Co<sub>2</sub>ClF<sub>3</sub> (P-1); r2SCAN+U+rVV10; computed lowest direct bandgap 2.99 eV
CsCuGeS<sub>4</sub> (P4<sub>2</sub>/mnm); HSE06; computed lowest direct bandgap 1.87 eV; computed SOC-corrected band gap 1.87 eV
LaZr<sub>3</sub>N<sub>5</sub> (Pnma); r2SCAN; computed lowest direct bandgap 1.18 eV
MgReN<sub>3</sub> (Cc); HSE06; computed lowest direct bandgap 2.91 eV
Nb<sub>2</sub>VO<sub>7</sub> (P1); r2SCAN+U+rVV10; computed lowest direct bandgap 1.10 eV
K2Ag4S3 (C2/m); HSE06; computed lowest direct bandgap 0.87 eV; computed SOC-corrected band gap 0.86 eV
Sr<sub>2</sub>O<sub>2</sub>(O<sub>2</sub>) (C2/m); HSE06; computed lowest direct bandgap 0.69 eV; computed SOC-corrected band gap 0.61 eV
Ga<sub>2</sub>TeSe (Cm); HSE06; computed lowest direct bandgap 1.26 eV; vs measured: GaTe0.5Se0.5 (alloy, monoclinic, C2/m): band gap = 1.8 eV (nanostructure, photoluminescence)
PdSc<sub>2</sub>O<sub>4</sub> (Immm); r2SCAN; computed lowest direct bandgap 1.68 eV
Mg<sub>3</sub>HfO<sub>5</sub> (Cmcm); r2SCAN; computed lowest direct bandgap 3.90 eV
TaOI<sub>2</sub>Br (C2/m); HSE06; computed lowest direct bandgap 1.97 eV
Gd<sub>4</sub>PdO<sub>7</sub> (C2/m); HSE06; computed lowest direct bandgap 2.68 eV
Mg3B2Te6 (R-3c); HSE06; computed lowest direct bandgap 1.55 eV
Li<sub>5</sub>SiP<sub>3</sub> (P2<sub>1</sub>/c); HSE06; computed lowest direct bandgap 2.30 eV; mass density 1.89 g/cc; energy above the convex hull of competing phases -21 meV per atom
Li<sub>2</sub>Ba<sub>4</sub>MgIrO<sub>6</sub>F<sub>6</sub> (I4/mmm); HSE06; computed lowest direct bandgap 2.39 eV
Sr3Au2O4 (C2/m); r2SCAN; computed lowest direct bandgap 3.08 eV